cubic perovskite CsYbCl3 in Pm-3m was studied in PBEsol (remark: doubtful; 4f levels left out), where its theoretical band gap equals 5.4 eV.

Within optPBE-vdW, Zr6WPt in I4/mmm (at 3 GPa) is found to have a theoretical band gap of 0.0 eV.

Within HSE06, tetragonal Al8NP7 in P-4m2 is found to have a theoretical band gap of 1.6 eV.

chalcopyrite CuGaSe2 in I-42d was studied in r2SCANh, where its theoretical band gap equals 1.2 eV. In experiments on it, the band gap is 1.68 eV (bulk).

tetragonal ordered Mg0.25Zn0.75O in I-42m was studied in evGW@r2SCAN, where its theoretical band gap equals 4.2 eV. In experiments on Mg0.25Zn0.75O (alloy, P63mc), the band gap is 3.83 eV (film, optical absorption).

Within HSE06, tetragonal Au3GaBi2 in I4/mmm (at the lattice parameters of Au3SnBi2) is found to have a theoretical band gap of 0.0 eV.

tetragonal AlZrIn6 in P4/mmm was studied in HSE06, where its theoretical band gap equals 0.0 eV.

monoclinic ordered Ga0.75Al0.25P0.25Sb0.75 in Cm was studied in TASK, where its theoretical band gap equals 0.7 eV.

Within GW (G0W0 from PBEsol), Li2PbGeSe2S2 in Fmm2 is found to have a theoretical band gap of 2.5 eV.

Within HSE06, tetragonal ordered Sc0.6In0.4N in I4/mmm is found to have a theoretical band gap of 1.5 eV.

tetragonal Zr3Pt4P4 in I-42m was studied in PBEsol, where its theoretical band gap equals 0.6 eV.

hexagonal Ni3Sn in P63/mmc (+1.6% equibiaxial strain in (10-10)) was studied in r2SCAN, where its theoretical band gap equals 0.0 eV. Measurements on unstrained Ni3Sn (P63/mmc) find a band gap of 0 eV (a metal, no gap).

Within HISS, TaRuFeZn in F-43m is found to have a theoretical band gap of 0.0 eV.

Within evGW@r2SCAN, monoclinic Ca2SbN3 in C2/c is found to have a theoretical band gap of 2.8 eV.

orthorhombic SiCN2 in Pmn21 was studied in r2SCAN, where its theoretical band gap equals 2.0 eV.

cubic MgPbF6 in Fm-3m was studied in HSE06, where its theoretical band gap equals 5.3 eV.